Task: estimate the r²SCAN+rVV10 result for a neutral O vacancy (site 2 of 2) in SrCaCr2O8 [I-4m2] (36-atom cell).
Answer: total magnetization of the cell 2 μ_B and largest local magnetic moment (spin contribution) 1.403 μ_B

Task: estimate the PBEsol result for In$_7$P$_4$As$_3$ [R3m, #160] (remark: doubtful: it relaxed to a cell whose proportions differ from the given one's by over 8%).
Answer: calculated HOMO-LUMO energy gap ΔE$_{HL}$ 0.034 eV

Q: What does r2SCAN give for zinc replacing cadmium (site 2 of 4) in MgCd$_4$S$_2$Se$_3$ [Cm, #8] (1 in 12)?
A: The a-axis lattice constant is 7.284 angstrom, the b-axis lattice constant is 4.205 angstrom, the cell parameter along the c axis is 17.43 angstrom, the avg. dopant–NN distance (4 neighbors) is 2.414 angstrom and the per-atom volume change ΔV/V$_0$ is -1.674 %.

Task: estimate the PBEsol result for NdSc$_3$O$_8$ [Cm, #8].
Answer: largest local magnetic moment (spin contribution) 2.784 μ_B and mixing energy relative to ScO$_2$ and NdO$_2$ in the C2/m structure 54.38 meV atom⁻¹

Q: What does r2SCAN give for LaUAs$_2$ [P4/mmm, #123] (remark: doubtful: the run may have ended in a false, metastable or unconverged electronic or spin state)?
A: The largest local magnetic moment (spin contribution) is 2.460 μ_B and the mixing energy relative to UAs and LaAs in the Fm$\bar{3}$m structure is 54.14 meV atom⁻¹.

Task: estimate the PBEsol result for ZrAgGe$_2$ [P4/nmm, #129].
Answer: electronic density of states near the Fermi level (within about 0.4 eV) 0.396 states/eV per atom

Q: What does r2SCAN give for Ti$_3$Fe$_2$Pd [P4/mmm, #123]?
A: The electronic density of states near the Fermi level (within about 0.2 eV) is 0.531 states/eV per atom.

Q: What does PET-OMat-S+D3(BJ) (machine-learned potential) give for Er substituting for Hf in HfTiSi2O8 [Pm] (1 in 4)?
A: The ΔE$_{sub}$ is 2.19 eV.

Task: estimate the EV93 result for La$_3$CuO$_6$ [P2/m, #10].
Answer: hole effective mass (harmonic mean over directions) 2.707 m_e

Task: estimate the LDA result for indium replacing mercury in AgHg$_2$AlSe$_4$ [I$\bar{4}$2m, #121] (1 in 8) (remark: doubtful: it includes the strain energy of another functional's geometry).
Answer: ΔE$_{sub}$ -0.13 eV

Task: estimate the r²SCAN+rVV10 result for the neutral boron vacancy (site 2 of 4) in FeNi$_5$B$_6$ [Amm2, #38] (36-atom cell).
Answer: electronic density of states near the Fermi level (within about 0.4 eV) 0.331 states/eV per atom, spin polarisation in the vicinity of the Fermi level -7.93 %, total magnetization of the cell 5.092 μ_B and largest local magnetic moment (spin contribution) 1.678 μ_B

Q: What does PBEsol give for the (11$\bar{2}$0) Ni$_3$Cu surface [R$\bar{3}$m, #166] (3.7 Å film)?
A: The total magnetic moment per atom is 0.53 μB per atom.

Task: estimate the r2SCAN result for the (100) Ag$_2$CuSbTe$_4$ surface [I$\bar{4}$2m, #121] (15.5 Å film).
Answer: electronic density of states near the Fermi level (within about 0.2 eV) 0.458 states/eV per atom

Task: estimate the vdW-DF-C09 result for the (100) ScGeO surface [P4/nmm, #129] (3.7 Å film) (remark: doubtful).
Answer: work function 3.98 eV

Q: What does r²SCAN+rVV10 give for the (010) surface of Rb4NiO4 [C2/m] (6.3 Å film) (remark: doubtful: it includes the strain energy of another functional's geometry)?
A: The surface energy γ is 0.50 J/m².

As measured, Sr3Fe3Si2NbO14 (P321) has an ordered moment of 3.87 μB (for Fe, 1.8 K, neutron powder diffraction).
Task: estimate the r2SCAN result for langasite-type Sr$_3$Fe$_3$Si$_2$NbO$_{14}$ (remark: not the ground state).
Answer: largest local magnetic moment (spin contribution) 3.886 μ_B

Task: estimate the r²SCAN+D3(BJ) result for the neutral sulfur vacancy (site 1 of 8) in TiSn$_3$S$_8$ [P3m1, #156] (48-atom cell).
Answer: total magnetization of the cell 2 μ_B and largest local magnetic moment (spin contribution) 0.542 μ_B

Task: estimate the PBEsol result for MgYHgTl [F$\bar{4}$3m, #216].
Answer: longitudinal acoustic velocity (polycrystalline average) 3.137 km/s, polycrystalline shear wave velocity 1.526 km/s and Debye temperature derived from elastic moduli 178.8 K

Q: What does PBEsol give for Co substituting for Fe (12-fold site) in Fe5GaP [P4/mmm] (1 in 20)?
A: The ΔE$_{sub}$ is 0.12 eV.

Task: estimate the SevenNet-l3i5 (machine-learned potential) result for NbPd$_8$ [I4/mmm, #139] (remark: without LO-TO splitting).
Answer: maximum zone-center phonon frequency (no LO-TO splitting) 193 1/cm

In experiments on V (Im-3m), the work function is 4.12 eV (thermionic).
Task: estimate the r2SCAN result for the (001) surface of vanadium (V) [Pm$\bar{3}$n, #223] (4.1 Å film).
Answer: work function 4.35 eV

Q: What does PBEsol give for Ti$_2$CoPd [P4/mmm, #123] (remark: without LO-TO splitting)?
A: The maximum zone-center phonon frequency (no LO-TO splitting) is 280 1/cm.

Q: What does PBEsol give for magnesium replacing silver in W$_4$Ag [I4/m, #87] (1 in 5)?
A: The ΔE$_{sub}$ is -0.81 eV.

Q: What does PBEsol give for a (101)-oriented film of Zr$_2$TiZn$_3$ (about 12 Å thick ({310} on the underlying cubic axes), with Cd for the outermost Zn) (remark: doubtful: the cells may be in different spin or electronic states, so their differences needn't come from the stated change)?
A: The electronic density of states near the Fermi level (within about 0.2 eV) is 0.772 states/eV per atom.